Formula	Space group	Functional	Volume per atom [Å³/atom]	experiment
FeCoPt3Ni4	Cm, #8	HSE12	13.3	-
SrCa4O5	C2/m, #12	GGA-PBEsol	14.2	-
CsNa2CuO2	Fmmm	PBEsol+U	17.4	-
Ga13C2	R-3m, #166	r²SCAN	19.4	-
Sc5Pt4Zn	P4/mmm, #123	r²SCAN+rVV10	17.6	-
chalcopyrite ZnGeSb2	I-42d	r²SCAN	28.2	-
Ba2Ca2Sn2AsP3	Cm, #8	GGA-PBEsol	27.9	-
TiAu2Zn2	Cmcm, #63	r²SCAN	15.9	-
MnCoGa	I4mm, #107	PET-OMat-S (machine-learned potential)	12.8	-
InGa2P2Sb	Imm2, #44	GGA-PBEsol	24.4	-
AgScCdAl	Pmmm, #47	GGA-PBEsol	18.6	-
Y2Pt2Sn	P4/mbm, #127	GGA-PBEsol	21.4	-
Ba2Sc2Au2Te3Se3	Pm, #6	r²SCAN	29.1	-
MgTl2SiSe4	I-42m, #121	AM05	26.9	-
Co	R-3m, #166	GGA-PBEsol	10.8	Co (Fm-3m): volume 11.17 Å³/atom (diffraction)
Al3In2As2Sb3	Cm, #8	PET-MAD-S 1.6+D3(BJ) (machine-learned potential)	28.5	-
LaGaTeSe	Pm, #6	r²SCAN	27.5	-
Ti4Ru5Si	P4/mmm	GGA-PBEsol	13.7	-
Zr3Ti3GaSb2	P-62m, #189	GGA-PBEsol	19.4	-
PbAl2SnO6	Amm2, #38	GGA-PBEsol	11.3	-
MgZr3Pt2PdIn2	Amm2, #38	SevenNet-0 (machine-learned potential)	19.6	-
V2ZnHg3Ga2	Fmmm	r²SCAN+SOC	16.6	-
PtAgCu2Al6	Cm, #8	GGA-PBEsol	15.6	-
Sc3CF3	R-3, #148	r²SCAN+D3(BJ)	13.1	-
HfZr2N3	P21/m	HISS	11.7	-
CaPdGe2	Cmcm	r²SCAN	19.1	-
Mo3W	Fm-3m	SG4	15.5	-
Sr2TeS	P4/mmm, #123	MACE-MPA-0 (machine-learned potential)	33.2	-
ScTi3Ni8	R3m	GGA-PBEsol	12.4	-
InAl3Sb4	P1, #1	r²SCAN	30.8	-
MgTeMoO6	P21212, #18	r²SCAN+rVV10	12.9	volume 13.12 Å³/atom (296 K, diffraction)
K2SBr3Cl3	Fmm2, #42	PBEsol+D3(BJ)	25.4	-